{"formula": "Mn4CuC2As", "sg": "P-6m2", "xc": "DFT-HSE06", "calculated VBM–CBM gap [eV]": 0.00}
{"formula": "TiNi2", "sg": "Fd-3m", "xc": "MACE-MPA-0 (machine-learned potential)", "polycrystalline longitudinal sound velocity [km s⁻¹]": 6.282, "transverse sound velocity v_t of the polycrystalline aggregate [km s⁻¹]": 3.333, "Debye temperature (elastic) [K]": 475.6}
{"formula": "Zr2BiAs", "sg": "R-3m", "xc": "PET-MAD-S 1.6 (machine-learned potential)", "bulk modulus K [GPa]": 93}
{"formula": "wurtzite CuH", "case": "-1.2% biaxial strain parallel to (0001)", "xc": "DFT-PBEsol", "strain along the (0001) plane normal [%]": 1.232}
{"formula": "Mn2Fe3AlS8", "sg": "R-3m, rhombohedral", "xc": "DFT-r2SCAN", "ρ_calc [g/cm^3]": 3.620, "⟨d_NN⟩ [Å]": 2.354, "cell length a [Å]": 7.118, "c-axis length [Å]": 17.59, "average distance from the Fe site to its 6 nearest neighbors [Å]": 2.455}
{"formula": "USi3", "sg": "Pm-3m, cubic", "case": "+0.5% biaxial strain parallel to (001)", "xc": "LDA+SOC", "DOS within ~0.2 eV of E_F [states/eV per atom]": 0.883, "average v_F [10⁵ m/s]": 3.698, "strain-induced change in total energy [meV/atom]": 0.717, "⟨σ_∥⟩ (tension positive) [GPa]": 1.431}
{"formula": "Np2Rh2Sn", "sg": "P4/mbm, tetragonal", "xc": "DFT-HSE06", "calculated VBM–CBM gap [eV]": 0.00}
{"formula": "rock-salt ZnTe", "sg": "Fm-3m", "xc": "DFT (LDA)", "DOS within ~0.2 eV of E_F [states/eV per atom]": 0.491, "Hill shear modulus [GPa]": 29.72, "E_Hill [GPa]": 78.31, "elastic constant C11 [GPa]": 130.9, "elastic constant C12 [GPa]": 41.87, "elastic constant C44 [GPa]": 22.56, "measured": "ZnTe (F-43m): shear modulus = 23.5 GPa; ZnTe (zincblende, F-43m): Young's modulus = 64 GPa (isotropic polycrystal average)"}
{"formula": "AgC2N3", "sg": "Pnma, orthorhombic", "xc": "DFT-r2SCAN", "cell length a [Å]": 16.07, "lattice parameter b [Å]": 3.504, "c-axis length [Å]": 6.198, "ρ_calc [g/cm^3]": 3.309, "⟨d_NN⟩ [Å]": 1.339, "shortest N–neighbor distance in the first coordination shell [Å]": 1.171, "measured": "a = 16.133, b = 3.612, c = 5.983 Å (diffraction, on the paper's own axes)"}
{"formula": "AlB2-type TaB2", "sg": "P6/mmm, hexagonal", "xc": "r2SCAN+rVV10", "bulk modulus K [GPa]": 319, "measured": "bulk modulus = 336.3 GPa (AlB2-type hexagonal, powder, equation of state from high-pressure X-ray diffraction)"}
{"formula": "CsBrF2", "sg": "R-3m, rhombohedral", "xc": "DFT-HSE06", "calculated minimum direct band gap [eV]": 4.993, "elastic constant C11 [GPa]": 17.09, "elastic constant C12 [GPa]": 9.44, "elastic constant C13 [GPa]": 10.44, "elastic constant C33 [GPa]": 17.39, "elastic constant C44 [GPa]": -0.22}
{"formula": "Ba3ScBi2O9", "sg": "P-3m1, trigonal", "xc": "MACE-MPA-0 (machine-learned potential)", "bulk modulus K [GPa]": 114}
{"formula": "Si3GeO8", "sg": "I-42m", "xc": "HSE06+D3(BJ)", "remark": "doubtful: it includes the strain energy of another functional's geometry", "E_f [eV per atom]": -2.46}
{"formula": "Ti4CuNi", "sg": "P4/mmm", "case": "at 4 GPa", "xc": "EAM (force field)", "cell volume per atom [Å³/atom]": 15.0}
{"formula": "Mo3W3Si2", "sg": "R32, rhombohedral", "case": "+2% equibiaxial strain in (0001), other strain components zero", "xc": "LAK", "DOS within ~0.2 eV of E_F [states/eV per atom]": 0.447}
{"formula": "TaTi2C", "sg": "Cmmm, orthorhombic", "xc": "DFT-PBEsol", "DOS within ~0.2 eV of E_F [states/eV per atom]": 0.760, "average v_F [10⁵ m/s]": 2.584}
{"formula": "orthorhombic Sb2S3", "xc": "r2SCAN+D3(BJ)", "cell volume per atom [Å³/atom]": 24.5, "measured": "volume = 24.25 Å³/atom (diffraction)"}
{"formula": "Ag7Tl", "sg": "Fm-3m, cubic", "xc": "SevenNet-0 (machine-learned potential)", "polycrystalline longitudinal sound velocity [km s⁻¹]": 3.010, "transverse sound velocity v_t of the polycrystalline aggregate [km s⁻¹]": 1.120, "Debye temperature (elastic) [K]": 141.6}
{"formula": "SrCu4Sn2", "sg": "I4/mcm, tetragonal", "case": "+2.4% biaxial strain parallel to (001)", "xc": "DFT-r2SCAN", "cell volume per atom [Å³/atom]": 19.2}
{"formula": "Sc5As4S", "sg": "I4/mmm", "xc": "DFT-r2SCAN", "cell volume per atom [Å³/atom]": 20.0}
{"formula": "Cr3PtN", "sg": "P-4m2, tetragonal", "xc": "DFT-PBEsol", "cell volume per atom [Å³/atom]": 11.1}
{"formula": "Rh7Zn", "sg": "Fm-3m, cubic", "xc": "r2SCAN+SOC", "remark": "doubtful", "DOS within ~0.2 eV of E_F [states/eV per atom]": 1.113}
{"formula": "Hf2Ni4ZnGa", "sg": "P-3m1, trigonal", "case": "uniaxial ε_[1-100] = +1.6%, ε_⊥ = 0", "xc": "DFT-PBEsol", "DOS within ~0.2 eV of E_F [states/eV per atom]": 0.645, "strain-induced change in total energy [meV/atom]": 2.551, "uniaxial stress (tension positive) [GPa]": 3.984}
{"formula": "Ca4Se3", "sg": "R-3m, rhombohedral", "xc": "rev-vdW-DF2", "cell volume per atom [Å³/atom]": 28.9}